{"compound": "rock-salt potassium bromide", "space_group": "Fm-3m, no. 225", "method": "r²SCAN+U ΔSCF estimate", "estimated depth of Eu²⁺'s 5d level below the conduction band [eV]": 0.85}
{"compound": "Ca2BeF6", "space_group": "C2/c, no. 15", "method": "HSE06", "calculated band gap [eV]": 9.92}
{"compound": "defect chalcopyrite ZnGa2Te4", "space_group": "I-4", "experimental value": "density = 5.67 g/cm³ (defect chalcopyrite, structure assignment uncertain)", "method": "r²SCAN+rVV10", "density [g/cm³]": 5.64, "energy above competing phases [meV/atom]": -17, "cohesive energy [eV/atom]": 2.98}
{"compound": "Si: the Si(001) surface with 3 O and 3 H added, structure 402d44", "method": "Our DFT code (PBEsol)", "energy from the start [eV]": -0.30}
{"compound": "Ba3Sb2O3", "space_group": "R-3, no. 148", "method": "r2SCAN", "net magnetic moment [μB/atom]": 0.00}
{"compound": "CsCaP (10-11)", "space_group": "P63/mmc, no. 194", "method": "r²SCAN+rVV10", "surface energy [J/m2]": 0.11}
{"compound": "Ti2GaN MAX phase (10-12)", "method": "r2SCAN", "work function [eV]": 3.56}
{"compound": "Sb impurity in Cu at 415 °C and −0.8 GPa", "method": "VASP (PBE)", "remark": "positive pressure is hydrostatic tension", "exchange barrier [eV]": 0.445, "solute's relaxation volume [Å³]": 12.3, "attempt frequency [THz]": 3.14, "log10 of the solute's D in cm²/s": -12.60}
{"compound": "Ca26MgO27", "space_group": "Fm-3m", "system": "temperature: 300, doping: 20", "method": "r²SCAN's bands with HSE06's correction to the gap (without spin-orbit coupling)", "calculated band gap of the bands used, negative for an overlap [eV]": 5.37}
{"compound": "ordered Ba0.5Sr0.5Pt", "space_group": "Pmmn, no. 59", "method": "r²SCAN+rVV10", "formation energy [eV/atom]": -0.81}
{"compound": "monoclinic aluminum niobate", "method": "a hybrid's calculation of manganese's light (HSE06 ΔSCF on r²SCAN+U's structure, scaled to measurement)", "energy of Mn⁴⁺'s ²E line [eV]": 1.79}
{"compound": "LaRh3B2", "space_group": "C2/m, no. 12", "experimental value": "LaRh3B2 (P6/mmm): volume = 13.63 Å³/atom (diffraction)", "method": "r2SCAN", "volume [Å³/atom]": 14.5}
{"compound": "In3Zr4N3", "space_group": "P-6m2, no. 187", "system": "spin polarization neglected", "method": "r2SCAN", "formation energy [eV/atom]": -1.17}
{"compound": "LiThCu2P2 (0001)", "space_group": "P-3m1, no. 164", "system": "same orientation, cut at a different position", "method": "r2SCAN", "surface energy [J/m2]": 0.55}
{"compound": "β-strontium hafnium sulfide", "method": "r²SCAN+rVV10", "volume [Å³/atom]": 23.0}
{"compound": "K2LiBi", "space_group": "P63/mmc", "method": "HSE06+D3", "calculated least direct gap [eV]": 0.78, "density [g/cm³]": 3.75, "energy above competing phases [meV/atom]": 56}
{"compound": "LiBaPt", "space_group": "P4/nmm, no. 129", "method": "r2SCAN", "volume [Å³/atom]": 24.6}
{"compound": "Ra2YTaO6", "space_group": "Fm-3m, no. 225", "method": "r2SCAN", "volume [Å³/atom]": 15.6}
{"compound": "ZrIr5AuAl3", "space_group": "P4/mmm", "method": "r2SCAN", "density [g/cm³]": 15.13, "energy above competing phases [meV/atom]": 42, "cohesive energy [eV/atom]": 6.42, "states at Fermi level [per eV per atom]": 0.24}
{"compound": "TlOBr (001)", "space_group": "Pmmn, no. 59", "method": "r²SCAN+rVV10", "semilocal electron affinity [eV]": 6.26, "semilocal ionisation energy [eV]": 7.36}
{"compound": "PdIn (B2) at In richness 0.15", "method": "Our DFT code (PBE, five facets)", "share of the leading facets [%]": 85.9}
{"compound": "W Σ5(210) STGB with B segregation", "method": "Our DFT code (PBE)", "boundary energy [J/m²]": -0.458, "work of separation [J/m²]": 5.49, "segregation energy of the least bound solute [eV]": -4.37, "boundary expansion [Å]": 0.480}
{"compound": "half-Heusler HfRhSb", "method": "HSE06", "calculated least direct gap [eV]": 2.25}
{"compound": "ZrCuGa", "space_group": "P63/mmc", "method": "r2SCAN", "formation energy [eV/atom]": -0.49}
{"compound": "tantalum oxytrifluoride (001)", "space_group": "Immm, no. 71", "method": "r²SCAN+rVV10", "surface energy [J/m2]": 0.25}
{"compound": "tantalum arsenide", "space_group": "I41md, no. 109", "method": "r²SCAN+rVV10", "calculated band gap [eV]": 0.00}
{"compound": "NV⁻ defect with cap-site Si and back-site Si in diamond strained by (0%, 0%, −1%) at 1% ¹³C and 10% ²⁹Si abundance", "method": "VASP (HSE06) and PyCCE", "contact coupling a of ¹³C at C1 [MHz]": 124, "nuclear memories per centre": 0.462, "Ramsey time T2* [µs]": 2.40}
{"compound": "Y2Zr4Mo9Re3", "space_group": "P-3m1", "method": "PBE", "density [g/cm³]": 9.73, "energy above competing phases [meV/atom]": 18, "cohesive energy [eV/atom]": 6.43, "states at Fermi level [per eV per atom]": 0.58}
{"compound": "Si(111) with mixed H/I/OH termination (1/3 ML each) under −2% strain", "method": "VASP (PBE)", "grafting energy [eV per site]": -0.406, "ionisation potential [eV]": 4.78, "electron affinity [eV]": 4.42}
{"compound": "HfO2: monoclinic HfO2 with 2 F and 1 N added, and 2 O removed, in charge state −1, structure 31832e", "method": "Our DFT code (PBEsol)", "energy from the start [eV]": -0.89}
{"compound": "α-Hg3S2Cl2", "method": "r2SCAN", "net magnetic moment [μB/atom]": 0.00}
{"compound": "Ta3Ge4Si2", "space_group": "C222", "method": "r2SCAN", "formation energy [eV/atom]": -0.27}